cubic LiRh$_2$Sb (Fm$\bar{3}$m) was studied in r²SCAN+rVV10, where its E$_f$ equals -0.61 eV atom⁻¹.
tetragonal Ag$_2$FeSnS$_4$ (I$\bar{4}$2m) was studied in DFT (r2SCAN), where its E$_f$ equals -0.38 eV atom⁻¹. When it is measured, the formation enthalpy is -322.1 kJ/mol, or -0.4173 eV/atom (298 K, solid-state EMF).
Within r²SCAN+rVV10, In3AlP4 (I-42m) is found to have an E$_f$ of -0.45 eV atom⁻¹.
orthorhombic Cs$_3$(O$_2$)$_2$ (Fdd2) was studied in r²SCAN+rVV10, where its E$_f$ equals -1.13 eV atom⁻¹.